First-principles data

crystal; space group; case; method; remark; result; measured
Ni2CuSn4; R-3m; -; PET-OMat-S (machine-learned potential); -; volume per atom 19.2 A^3/atom; -
Ag14AlCo; Cmmm, orthorhombic; -; r²SCAN; doubtful: it includes the strain energy of another functional's geometry; ΔE_f 0.08 eV/atom; -
Al6Zr; Fm-3m, cubic; -; OFR2; doubtful; electronic DOS in a window of about ±0.2 eV centered on the Fermi energy 0.470 states/eV per atom; -
Cu3PtRh3; R3m, rhombohedral; in the Co3PtCu3 lattice; PBEsol; -; electronic DOS in a window of about ±0.2 eV centered on the Fermi energy 1.195 states/eV per atom; -
CuGa8NiRh6; I4/mmm, tetragonal; -; r²SCAN; -; electronic DOS in a window of about ±0.4 eV centered on the Fermi energy 0.354 states/eV per atom; -
IrO8Ti2W; Cmm2, orthorhombic; -; WC; -; electronic DOS in a window of about ±0.4 eV centered on the Fermi energy 0.243 states/eV per atom; -
In2O6PbSn; R-3, rhombohedral; -; TM; -; conduction-band effective mass 0.29 mₑ; -
Sc3CrN; Pm-3m; -; MN15-L; not the ground state; "electronic DOS in a window of about ±0.2 eV centered on the Fermi energy 0.238 states/eV per atom; spin polarisation near the Fermi level 61.37 %; largest local magnetic moment (spin contribution) 4.152 Bohr magnetons"; -
CoGaAl2; Cmcm; -3% biaxial strain in the (010) plane, other dimensions held; HSE06; -; calculated band gap E_g 0.00 eV; -
Cl2FSn; I4/mmm, tetragonal; -; HSE06; -; "mass per unit volume 2.892 g cm⁻³; mean nearest-neighbour (NN) spacing 2.258 angstrom; lattice parameter a 7.438 angstrom; unit-cell parameter c 8.660 angstrom; average Sn-site bond length (2 nearest neighbors) 2.165 angstrom"; -
AgBC4N3P; R3m, rhombohedral; +1.2% axial strain in the [11-20] direction; r²SCAN; doubtful; conduction-band effective mass 3.00 mₑ; -
Rh2S6Sr; P-31m, trigonal; -; PBEsol; -; volume per atom 19.3 A^3/atom; -
Ta5VCoSb; Pmm2; -; PBEsol+SOC; -; magnetic moment per atom 0.20 μ_B/atom; -
rhombohedral double perovskite Ba2BiO6Ta; -; -; revTPSS; -; "strong-absorption onset (α = 10 μm⁻¹) 3.251 eV; reflectance (589 nm) 18.84 %; index of refraction at 589 nm 2.534; Im(ñ) at 589 nm 0.000; index of refraction at 193 nm 1.839; Im(ñ) at 193 nm 1.388"; -
MnPd6Zr; P4/mmm, tetragonal; -; PBEsol; -; magnetic moment per atom 0.52 μ_B/atom; -
massicot (lead(II) oxide); -; 2 GPa; DD-RSH-CAM; -; calculated minimum direct band gap 3.256 eV; PbO (P4/nmm) at ambient pressure: smallest direct gap 2.84 eV (300 K, optical absorption)
β-lead dioxide; P42/mnm, tetragonal; +2% (001) biaxial strain; HSE06; -; calculated band gap E_g 0.30 eV; unstrained PbO2 (β, P42/mnm): optical gap 1.7 eV
Ti8FeCo3In4; P1; -; r²SCAN; -; "lattice parameter a 6.176 angstrom; b 6.443 angstrom; unit-cell parameter c 7.601 angstrom; mass per unit volume 6.694 g cm⁻³; mean nearest-neighbour (NN) spacing 2.445 angstrom; shortest center-to-vertex distance in the In coordination polyhedron 2.685 angstrom"; -
PbS3V; Cmc21, orthorhombic; magnetic moments reversed on every other (001) plane; LDA; -; largest local magnetic moment (spin contribution) 0.612 Bohr magnetons; -
Cl2CrF4La; I4/mmm, tetragonal; -; r²SCAN+rVV10; -; "largest local magnetic moment (spin contribution) 2.531 Bohr magnetons; orbital part of the moment on the most strongly magnetic element -0.030 Bohr magnetons"; -
BaBi2O6; P-31m, trigonal; -; PBEsol; -; conduction-band effective mass 0.44 mₑ; -
Ba3Cu2O5S2Sc2; I4/mmm, tetragonal; +1% (110) biaxial strain; HSE06; -; calculated band gap E_g 2.99 eV; unstrained Ba3Cu2O5S2Sc2 (I4/mmm): band gap 3.24 eV (powder, diffuse reflectance)
Rb2Zn3Cd5P2As4; Fmm2; -; SevenNet-0 (machine-learned potential); -; ΔE_f -0.24 eV/atom; -
NpO5Te; -; freestanding sheet; HISS; -; electron affinity 4.43 eV; -
Ni2W; I4/mmm, tetragonal; in the NbNi2 lattice; PBEsol; -; second-order elastic constant C44 91.39 GPa; -
Al5Rh4Ti; P4/mmm, tetragonal; -; PET-OMAD-S (machine-learned potential); -; lowest zone-centre optic mode frequency (negative when imaginary) 73.30 cm⁻¹; -
NNbTi3; Pm-3m, cubic; in the Hf3NbN lattice; r²SCAN; -; "VRH Poisson's ratio 0.249; polycrystalline longitudinal sound velocity 5.478 km/s; speed of sound (shear waves, polycrystal) 3.167 km/s; elastic-constant Debye temperature T_D 403.4 K"; -
MgNi2Ga; P4/mmm; -; r²SCAN; -; electronic DOS in a window of about ±0.4 eV centered on the Fermi energy 0.512 states/eV per atom; -
InLaN8Sc6; C2/m, monoclinic; -; r²SCAN; -; average La-site bond length (6 nearest neighbors) 2.417 angstrom; -
C6Ge6Si3Sn; Pm, monoclinic; -; r²SCAN0; -; calculated minimum direct band gap 1.640 eV; -
Br2O6Sb4Sr; I4/mmm, tetragonal; -0.75% (001) biaxial strain; HISS+SOC; -; calculated band gap E_g 1.72 eV; -
Al6CuNiPt2; P3m1, trigonal; -; vdW-DF2; -; electronic DOS in a window of about ±0.2 eV centered on the Fermi energy 0.195 states/eV per atom; -